First-principles data

silicon monotelluride in R-3m was studied in r²SCAN+rVV10, where its unit cell dimension a equals 3.857 Å, its c-axis lattice parameter equals 23.98 Å, its ρ equals 5.022 g cm⁻³, its mean nearest-neighbour distance equals 2.673 Å and its average interlayer distance d equals 7.992 Å. Within HSE06, Cu3 P1 S1 Se3 in Cm is found to have a calculated largest energy gap near the Fermi level of 1.474 eV and a calculated ε(lowest unoccupied) − ε(highest occupied) of 1.474 eV. LiAlH4 in I41/a was studied in PBEsol, where its volume equals 8.5 Å³ per atom. As measured, LiAlH4 (P21/c) has a volume of 11.47 Å³/atom (diffraction). Within r2SCAN, the Heusler MnCu2In (110) surface (d_slab = 8.6 Å) is found to have a surface energy of 1.17 J m-2.